Calculated properties

crystal, symmetry, system, theory, remark, result, measured
CrAuTe2, "P-3m1, trigonal", +1% biaxial strain in the (11-20) plane, PET-OMat-S (machine-learned potential), -, "energy relative to the unstrained cell 1.029 meV/atom; mean in-plane stress, positive in tension 0.697 GPa", -
RuSi2, "Fm-3m, cubic", -, r²SCAN+rVV10, -, density of states within about 0.2 eV of the Fermi level 0.688 states/eV per atom; mean Fermi velocity 6.138 10⁵ m/s, -
TiZrSr2O6, "Fm-3m, cubic", -, PBE, -, energy relative to the P4/mmm structure -12.21 meV/atom, -
Cu2ZnSnSe4, I-42m, -, PET-MAD-S 1.6+D3(BJ) (machine-learned potential), -, volume 22.7 Å³/atom, volume = 22.93 Å³/atom (diffraction)
W4SSe7, "P3m1, trigonal", +2.4% uniaxial strain along [1-100], PET-MAD-S 1.6+D3(BJ) (machine-learned potential), -, volume 20.8 Å³/atom, -
HfTiSi, "P6_3/mmc, hexagonal", +1.2% biaxial strain in the (0001) plane, PET-OMAD-S (machine-learned potential), without LO-TO splitting, highest zone-center phonon frequency 329 cm-1, -
rutile niobium dioxide, "P4_2/mnm, tetragonal", -, PET-OMat-S (machine-learned potential), -, volume 12.3 Å³/atom, NbO2 (I41/a): volume = 11.72 Å³/atom (diffraction)
InAl3Sb2As2, "Pmm2, orthorhombic", -, SevenNet-l3i5 (machine-learned potential), without LO-TO splitting, highest zone-center phonon frequency 329 cm-1, -
Ge3Si3N8, "R3, rhombohedral", -1.5% biaxial strain in the (0001) plane, PBEsol, -, strain normal to the (0001) plane 0.772 %, -
Ti3SrPb2O9, "Amm2, orthorhombic", -, PBE, -, theoretical band gap 2.05 eV, -
diniobium carbide, "P-3m1, trigonal", -, PET-MAD-S 1.6 (machine-learned potential), -, volume 14.2 Å³/atom, -
TiMoCu, F-43m, on the lattice of TiMoAl, PBEsol, -, theoretical band gap 0.00 eV, -
β-lithium phosphate, "Pmn2_1, orthorhombic", "+2.4% uniaxial strain along [001], other dimensions held", PBEsol, -, hole mass (harmonic mean over directions) 3.393 m_e, -
Nb2PbBaO6, "P4/mmm, tetragonal", -, MACE-MPA-0 (machine-learned potential), -, lowest optical phonon at the zone centre (negative if imaginary) 11.59 cm⁻¹, -
MoNb2ZrN4, "P3m1, trigonal", -, PBEsol, -, volume 10.7 Å³/atom, -
Ga3AlN4, "P-43m, cubic", on the lattice of Sc3AlN4, LDA, doubtful, mean electronic relative permittivity 6.904; long-wavelength refractive index (mean over directions) 2.627, -
NbWTi2O8, P2/m, "+2% biaxial strain in the (010) plane, other dimensions held", PET-OMAD-S (machine-learned potential), -, "energy relative to the unstrained cell 12.96 meV/atom; mean in-plane stress, positive in tension 9.171 GPa", -
potassium bromide, "Pm-3m, cubic", -, WC+SOC, -, theoretical smallest direct gap 4.145 eV, KBr (Fm-3m): band gap = 7.4 eV
HgZn5Te6, Cm, -3% biaxial strain in the (100) plane, r2SCAN, -, volume 28.4 Å³/atom, -
Cd2AsI, P3m1, on the lattice of Hg2AsI, PBEsol, -, mean distance to the nearest neighbour 2.792 Å; mean distance from the Cd site to its first shell of neighbours 2.904 Å, -
ScInN2, R-3m, +3% uniaxial strain along [0001], PBE, -, volume 12.5 Å³/atom, -
Co3Fe4YO12, "Im-3, cubic", -, PBE+U, -, formation energy -1.77 eV/atom, -
GeSi2, Imma, -, PBEsol, -, shear modulus (Hill average) 58.24 GPa; Young's modulus (Hill average) 142.3 GPa, -
iron chromium sulfide, "Fd-3m, cubic", +1.2% uniaxial strain along [110], SevenNet-0 (machine-learned potential), -, volume 17.1 Å³/atom, unstrained FeCr2S4 (Fd-3m): volume = 17.83 Å³/atom (diffraction)